First-principles data

Compound  Space group  System  Theory  Remark  Volume per atom [A^3/atom]  experiment
In3GaN4  P3m1  -  GFN1-xTB (tight binding)  -  16.1  -
HfSi₄Ti₂Zr  Pm  -  PBE  -  16.3  -
FeMnPd₆  P4/mmm  -  PET-OMat-S (machine-learned potential)  -  14.9  -
In2AlN2Sb  Pm  -  PET-OMat-S (machine-learned potential)  -  19.8  -
Fe₂Mn  C2/m  ε_biax = -1.6% in the (010) plane  MACE-MPA-0 (machine-learned potential)  -  10.4  -
Cu₃MnO₃  P4₂/mnm  -  PBE+U  -  12.0  -
N₂NbTa  P3m1  -  PET-MAD-S 1.6 (machine-learned potential)  -  13.0  -
R-phase bismuth ferrite  -  -  revPBE  not the ground state; doubtful  13.5  volume = 12.46 Å³/atom (298 K, diffraction)